According to LDA, Hf3 S5 Se1 (Cm, monoclinic) (remark: doubtful: it includes the strain energy of another functional's geometry) has a formation energy of -1.63 eV/atom.
In experiments on GaAs (F-43m), the volume is 22.59 Å³/atom (diffraction). According to r2SCAN, wurtzite gallium(III) arsenide (P63mc, hexagonal) has a mean atomic volume of 22.8 Å3/atom.
According to PBEsol, Al2 Si1 Zr1 (Cmcm, orthorhombic) has a bulk modulus B0 of 118 GPa.
At the HSE06 level, ordered In0.5Ga0.5As0.5P0.5 (P-4m2, tetragonal) (under uniaxial strain of +0.75% in the [001] direction) shows a calculated direct band gap of 1.136 eV, a strain energy Es of 0.325 meV atom⁻¹ and an axial stress under uniaxial loading (tensile positive) of 0.575 GPa.
At the HSE06 level, Ni2 Si2 Zr1 (I4/mmm, tetragonal) (+2.4% biaxial (001) strain at constant perpendicular cell length) shows a N(E) within ~0.2 eV of EF of 0.354 states/eV per atom, a strain energy Es of 17.43 meV atom⁻¹ and a ⟨σ∥⟩ (tension positive) of 8.165 GPa.
According to PET-OMat-S (machine-learned potential), L21 TiCu2Al ((001)-plane biaxial strain: +0.8%) has a strain energy Es of 0.636 meV atom⁻¹ and a ⟨σ∥⟩ (tension positive) of 0.951 GPa.
In the lab, unstrained ZnS (phase not stated) shows an electronic permittivity of 5.1 (from n squared) and a refractive index of 2.37 (mean index). According to PBEsol, 4H-ZnS (P63mc) (+2% uniaxial strain along [11-20]) has a lowest optical phonon frequency at Γ (imaginary shown as negative) of 54.72 cm-1, a ⟨ε∞⟩ of 6.069 and a polarization-averaged long-wavelength refractive index of 2.463.
According to PET-OMat-S (machine-learned potential), Nb1 Ni1 Ta1 Zn1 (P4mm, tetragonal) has a bulk modulus B0 of 160 GPa.
According to GW (G₀W₀@HSE06), As1 B1 Si2 (I-42d, tetragonal) has a calculated energy band gap of 0.76 eV.
At the PBEsol level, As2 B3 In1 Sb2 (P-4m2, tetragonal) shows a formation energy of 0.29 eV/atom.
According to PBEsol, Al1 Cd3 Pt4 (I4/mmm, tetragonal) (remark: without LO-TO splitting) has a highest optical phonon frequency at Γ of 253 cm-1.
At the vdW-DF-cx level, ordered CdSnP1.5Sb0.5 (C2, monoclinic) (remark: doubtful: the gap is so narrow that the bands may be crossed or inverted) shows a calculated energy band gap of 0.03 eV.
At the HSE06 level, Hf1 Mo2 N1 (Cmmm, orthorhombic) shows a calculated energy band gap of 0.00 eV.
At the PBEsol level, Au2 Ge2 Sc1 Y1 (P3m1, trigonal) shows a lowest optical phonon frequency at Γ (imaginary shown as negative) of 70.54 cm-1.
According to PET-MAD-S 1.6 (machine-learned potential), Al5 Bi3 Se3 (Pmm2, orthorhombic) has a lowest optical phonon frequency at Γ (imaginary shown as negative) of 35.55 cm-1, an average κL at 300 K of 6.451 W/m·K and a direction-averaged lattice contribution to the thermal conductivity at 300 K with every element isotopically pure of 6.552 W/m·K.
At the r2SCAN level, cubic indium(III) nitride (under uniaxial strain of +2% in the [110] direction) shows a strain energy Es of 2.722 meV atom⁻¹ and an axial stress under uniaxial loading (tensile positive) of 2.878 GPa.
According to PET-MAD-S 1.6 (machine-learned potential), Ba1 S2 Sn1 (Pm, monoclinic) has a bulk modulus B0 of 37 GPa.
According to r²SCAN+rVV10, Br2 Cl1 In1 (P1, triclinic) has a lattice constant a of 6.572 Å, a b-axis lattice constant of 6.634 Å, a lattice parameter c of 7.295 Å, a ρ of 4.371 g/cm3 and a mean nearest-neighbour distance of 2.612 Å.
According to r2SCAN, Ga4 N2 P1 Sb1 (Pm, monoclinic) has a ρ of 5.708 g/cm3, a mean nearest-neighbour distance of 2.094 Å, a lattice constant a of 5.021 Å, a b-axis lattice constant of 3.535 Å, a lattice parameter c of 7.534 Å and an interaxial angle β in the conventional cell of 90.46 °.
Experimentally, unstrained Au3Cu (ordered L1_2, Pm-3m) has a band gap of 0 eV (metallic, no gap). According to HSE06, L12 Au3Cu ((110)-plane biaxial strain: -1%) has a calculated energy band gap of 0.00 eV.
According to MACE-MPA-0 (machine-learned potential), ordered Cd0.25Zn0.75Te0.5Se0.5 (Pmm2, orthorhombic) has a bulk modulus B0 of 47 GPa.
At the r2SCAN level, As1 N1 Sr2 Zn1 (P21/m, monoclinic) shows a CBM effective mass of 0.69 m0.
At the HSE06 level, CrCuSe4 (P2/m) (on the lattice of CrAuSe4) shows a total magnetic moment per atom of 0.00 μ_B/atom.
At the r²SCANh level, In3Al3NP5 (P3m1) (+1% uniaxial strain along [1-100]) shows a mean atomic volume of 21.3 Å3/atom.
According to PET-OMAD-S (machine-learned potential), In3 Mg1 (I4/mmm, tetragonal) has a mean atomic volume of 23.9 Å3/atom.
At the HSEsol level, Al1 Ba2 Mg3 (R-3m, rhombohedral) (remark: without LO-TO splitting) shows a highest optical phonon frequency at Γ of 228 cm-1.
According to SevenNet-l3i5 (machine-learned potential), PdRh2Pt (I-4m2) has a bulk modulus B0 of 233 GPa.
According to PBEsol, B3 aluminum arsenide (+1.2% shear, axes [001] and [110]) has a strain energy Es of 0.530 meV atom⁻¹ and a tangential stress of 0.617 GPa.
At the HSE06+BSE level, F5 Ga1 K1 Rb1 (Pmmm, orthorhombic) shows an Eb (lowest direct exciton) of 2.154 eV, a spectral position of the lowest-energy bright exciton of 6.429 eV and an index of refraction at 589 nm (excitons included) of 1.458.
According to PBEsol+SOC, ordered AuAlS1.5Se0.5 (C2, monoclinic) has a calculated direct band gap of 1.998 eV.
At the PBEsol level, Co1 Fe1 In1 Ti1 (F-43m, cubic) shows a mean atomic volume of 13.3 Å3/atom.
According to PBEsol, ordered Al2S2Te0.5Se0.5 (Imm2, orthorhombic) has a ⟨ε∞⟩ of 5.413 and a polarization-averaged long-wavelength refractive index of 2.326.